First-principles data

With GGA-PBEsol, we obtain for antiperovskite AlLa3N an average volume per atom of 25.4 Å³/atom. With PET-OMat-S (machine-learned potential), we obtain for AlNiPtTi (F-43m) an average volume per atom of 14.2 Å³/atom. With HISS, we obtain for ZrScSi2As2 (P4mm) an average volume per atom of 18.0 Å³/atom. With r²SCAN, we obtain for MgCd2SeTe2 (P3m1) an average volume per atom of 32.4 Å³/atom. Calculations on GaAl4N5 (R-3m) with r2SCAN+D3(BJ) yield an average volume per atom of 8.4 Å³/atom. Calculations on InKH2F4 (I422) with GGA-PBEsol yield an average volume per atom of 14.2 Å³/atom. With MEAM (force field), we obtain for FeSi-type AlPd an average volume per atom of 13.6 Å³/atom. With PET-MAD-S 1.6 (machine-learned potential), we obtain for Al6P3AsSb2 (P3m1) (-0.5% uniaxial strain along [0001]) an average volume per atom of 23.7 Å³/atom. Calculations on MgGeN2 (R3m) with rev-vdW-DF2 yield an average volume per atom of 12.1 Å³/atom. Calculations on Mg2K2AsP (P2_1/m) (2 + 2 superlattice) with GGA-PBEsol yield an average volume per atom of 25.5 Å³/atom. With PBEsol+D3(BJ), we obtain for Mg3CdSTe3 (R3m) an average volume per atom of 30.0 Å³/atom. Calculations on RuK2Br6 (Fm-3m) with r²SCAN yield an average volume per atom of 30.6 Å³/atom. With PET-OMat-S (machine-learned potential), we obtain for ZrRhCoAl (F-43m) (remark: not the ground state) an average volume per atom of 15.1 Å³/atom. With DFT-LDA, we obtain for Al2GaBSb4 (Amm2) an average volume per atom of 25.4 Å³/atom. With r²SCAN, we obtain for α-Ta2C (P-3m1) (+1.6% biaxial strain in the (11-20) plane) an average volume per atom of 14.1 Å³/atom. As measured, unstrained Ta2C (P-3m1) has a volume of 13.77 Å³/atom (293 K, diffraction). Calculations on LaAl2Ca (Fm-3m) with PET-OMAD-S (machine-learned potential) yield an average volume per atom of 25.2 Å³/atom. With OFR2, we obtain for AuLuTe2 (R-3m) an average volume per atom of 34.4 Å³/atom. With HSE, we obtain for In3Al3Sb2As4 (P3m1) (at 1 GPa) an average volume per atom of 27.3 Å³/atom. With GGA-PBEsol, we obtain for InIrTiMg (F-43m) an average volume per atom of 16.3 Å³/atom. With PET-MAD-S 1.6 (machine-learned potential), we obtain for BeCsAs (P-6m2) an average volume per atom of 26.1 Å³/atom. With GGA-PBEsol, we obtain for GdTeSe2O (P4/nmm) an average volume per atom of 21.8 Å³/atom. With DFT-LDA, we obtain for Sn3CaTe4 (Pm-3m) an average volume per atom of 30.4 Å³/atom. With PET-OMAD-S (machine-learned potential), we obtain for SnCu4Mg (F-43m) an average volume per atom of 14.1 Å³/atom. Calculations on In3ZrHf2 (Cmmm) with HSE yield an average volume per atom of 21.6 Å³/atom. Calculations on I8BrCl3 (P1) with r2SCAN+D3(BJ) yield an average volume per atom of 40.5 Å³/atom. With r2SCAN+rVV10, we obtain for AgNi2Ta (P4/mmm) an average volume per atom of 14.0 Å³/atom. With MACE-MPA-0 (machine-learned potential), we obtain for Al5Ni4Nb (P4/mmm) an average volume per atom of 12.9 Å³/atom. With GGA-PBEsol, we obtain for NiBaO3 (P6_3mc) (+1.5% uniaxial strain along [11-20]) an average volume per atom of 13.1 Å³/atom. Experiment gives unstrained NiBaO3 (P63mc) a volume of 13.20 Å³/atom (diffraction). Calculations on BiSbOS2 (P4/nmm) (-1.5% biaxial strain in the (001) plane) with rVV10 yield an average volume per atom of 21.5 Å³/atom. With GGA-PBEsol, we obtain for Ga2InPAs2 (Cm) an average volume per atom of 23.5 Å³/atom. Calculations on full-Heusler Mn2VSi (at 7.5 GPa) with HSE yield an average volume per atom of 10.6 Å³/atom. Calculations on xenotime-type LuPO4 (-3% uniaxial strain along [001]) with PET-OMat-S (machine-learned potential) yield an average volume per atom of 11.5 Å³/atom. As measured, unstrained LuPO4 (I41/amd) has a volume of 11.44 Å³/atom (298 K, diffraction).